First-principles data

Crystal	Symmetry	System	Method	Computed band gap [eV]	observed
tetragonal Na₂SnCl₄I₂	I4/mmm	-	evGW0@r²SCAN	4.25	-
Ca8Cu	Fm-3m	-	HSE06	0.00	-
NbPt3S3Se5	P3m1	+1.5% uniaxial strain along [0001]	HSE06+D3(BJ)	0.00	-
Sc5Ge3	P63/mcm	-3% biaxial strain in the (0001) plane	r2SCAN	0.00	-
orthorhombic InGa₂Al₂P₅	C222	-	HSE06	2.25	-
rhombohedral Ag₃InSe₂	R32	-	HSE06	0.00	-
tetragonal Ti₂FeIr₂CuGa₂	P4̄m2	-1.5% biaxial strain parallel to (001), zero out-of-plane strain	PBEsol	0.00	-
tetragonal UPtGa₅	P4/mmm	-	LDA	0.00	band gap = 0 eV (a metal, no gap)
Hg4STe3	P-43m	-0.75% biaxial strain in the (001) plane	LDA	0.00	-
orthorhombic Ca₄Pd₃Zn	Pmm2	-	r2SCAN	0.00	-
trigonal Hf₄NbS₈Te₂	P3m1	+2% uniaxial strain parallel to [112̄0]	HSE06	0.00	-
Ti5Pt4Al	P4/mmm	-	WC	0.00	-
cubic CuMn₂O₄ (copper manganite)	Fd3̄m	++−− spin pattern	HSE06	0.00	-
monoclinic Ta₂Ni₂Zn₃	C2/m	-	vdW-DF3-opt2	0.00	-
orthorhombic Ba₂MgBi₂	Cmc2₁	-0.8% uniaxial strain parallel to [010]	HSE06	0.94	-
rhombohedral Sr₂PtHg	R3m	-	r2SCAN	0.00	-
rhombohedral Hf₂MnCo₃	R3̄m	(0001) plane strained biaxially by -1%	PBEsol+DMFT	0.00	-
monoclinic Pb₃CdSSe₃	Cm	-	SG4	0.53	-
rhombohedral NaNCO	R3m	(0001) plane strained biaxially by +2.4%	TASK	7.37	-
SrSnO3	P63mc	at 15 GPa	HSEsol	4.57	SrSnO3 (Pnma) at ambient pressure: band gap = 4.0 eV (approximate value)
rhombohedral In₄Al₃P₅As₂	R3m	6 GPa	HSE06	1.64	-
rhombohedral Ba₄ZrTaRu₂O₁₂	R3̄m	+1% biaxial strain parallel to (0001), zero out-of-plane strain	r2SCAN	0.00	-
tetragonal GdSbO₄	I4₁/a	-	PBEsol	2.34	-
alpha-quartz SiO2	P3221	+1.5% shear strain between [0001] and [11-20]	HSE06	7.67	unstrained SiO2 (quartz, P3121): band gap = 9.3 eV (single crystal, 298 K, indirect)
tetragonal Ti₂TaSn	P4₂/mmc	(001) plane strained biaxially by +1%	HSE06	0.00	-
tetragonal La₅AgS₈	I4̄	(100) plane strained biaxially by -0.8%	r²SCAN0	3.42	-
orthorhombic Sc₂CrAuC	Cmmm	magnetic moments in a 120° spiral	r2SCAN	0.00	-
triclinic SeS (selenium monosulfide)	P1	(001) plane strained biaxially by +3%	DSH	3.37	-
rhombohedral W₆Cu₇	R3̄m	-	r2SCAN	0.00	-
monoclinic B₂SbAs	Cm	+3% uniaxial strain parallel to [100]	GW (G0W0 from r²SCAN)	1.16	-
orthorhombic Ga₂AsP	Pmc2₁	-	r2SCAN	1.36	Ga2AsP (alloy, F-43m): band gap = 2.0 eV (300 K)
rhombohedral P₂O₃ (phosphorus(III) oxide)	R3m	-	HSE06+D3	5.43	-